VFeBi (F-43m) by r2SCAN meta-GGA → electron effective mass 0.63 m_e
Mg2LiGe (F-43m) by PBE+D3 (remark: doubtful) → density of states within about 0.2 eV of the Fermi level 0.393 states/eV per atom, mean Fermi velocity 7.782 10⁵ m/s
silver chromium disulfide (R3m), uniaxial strain ε = +1.5% along [1-100] by GGA-PBEsol (remark: doubtful) → electron effective mass 0.68 m_e
CsCl-type MnNi by GGA-PBE → magnetic moment 2.19 μB/atom
half-Heusler TiPtSn (F-43m), under biaxial strain of +1.5% in the (001) plane by GW (G₀W₀@PBE) → calculated smallest direct gap 1.724 eV
Li3GeC2 (Imm2) by GGA-PBE → formation energy 0.27 eV/atom
In4Se3S (P3m1), +1% biaxial strain in the (0001) plane by PBE+D3(BJ) → volume 29.1 Å³/atom
akimotoite (magnesium metasilicate) (R-3), under biaxial strain of +3% in the (0001) plane by rigid-ion Morse (force field) → energy relative to the unstrained cell 22.01 meV/atom, mean in-plane stress, positive in tension 11.60 GPa
InAlN2 (P3m1) by vdW-DF (remark: doubtful: it includes the strain energy of another functional's geometry) → formation energy -0.70 eV/atom
Hf4ZrC2N3 (Imm2), under biaxial strain of +0.5% in the (001) plane by TPSS → density of states within about 0.2 eV of the Fermi level 0.266 states/eV per atom
MgCoSnO4 (Pnma) by PBE+U → volume 12.2 Å³/atom
GeSb2Se4, sheet by GGA-PBEsol → mean in-plane Young's modulus of the sheet 92.73 N/m
Sc5GaN6 (P-6m2) by r2SCAN meta-GGA → transverse speed of sound in a polycrystal 4.285 km/s, elastic Debye temperature 607.0 K
MgSnZn2O4 (P-42m), P = 4 GPa by MACE-MPA-0+D3(BJ) (machine-learned potential) → lowest optical phonon at the zone centre (negative if imaginary) 58.07 cm⁻¹
BaSnS2 (P21/c) by GGA-PBEsol → calculated smallest direct gap 1.713 eV [expt.: band gap = 2.4 eV (monoclinic)]
zinc-blende aluminum nitride by PBE+D3 (remark: without LO-TO splitting) → highest zone-center phonon 650 cm-1 [expt.: AlN (F-43m): highest zone-centre phonon = 646 cm⁻¹ (film, infrared spectroscopic ellipsometry)]
Ni2Zn2SbAs (P4mm), uniaxial strain ε = -1.5% along [001] by PET-OMat-S (machine-learned potential) (remark: without LO-TO splitting) → highest zone-center phonon 229 cm-1
PbSnSeTe (R3m) by GGA-PBE → lowest optical phonon at the zone centre (negative if imaginary) -25.82 cm⁻¹
In2Ga4ScAlSe12 (P1), under biaxial strain of +1.5% in the (010) plane by GGA-PBE (remark: doubtful: it includes the strain energy of another functional's geometry) → energy relative to the unstrained cell -3.041 meV/atom
Nb5P6 (P63/mcm), +1.5% biaxial strain in the (0001) plane by PET-MAD-S 1.6 (machine-learned potential) → volume 17.0 Å³/atom
Cr3WSb4 (P2/m) by GGA-PBEsol → density of states within about 0.2 eV of the Fermi level 0.635 states/eV per atom, spin polarisation near the Fermi level 33.67 %, largest spin moment on one atom 2.784 μB
hcp Re (P63/mmc) by GGA-PBE → volume 14.9 Å³/atom [expt.: volume = 14.71 Å³/atom (diffraction)]
Sn2SSe, sheet, on the lattice of Ge2SSe by GGA-PBE → ionization potential 4.21 eV
PtFe3 (P4/mmm), keeping the MnFe3 lattice by GGA-PBE (remark: doubtful) → density of states within about 0.2 eV of the Fermi level 0.911 states/eV per atom